How well do first-principles methods describe C8O4S2 (Pca21)?

### Volume
| source | value | notes |
|---|---|---|
| r²SCAN+D3(BJ) | 14.1 Å³/atom | calculated |
| rVV10 | 13.96 Å³/atom | calculated |
| expt. | 14.67 Å³/atom | diffraction |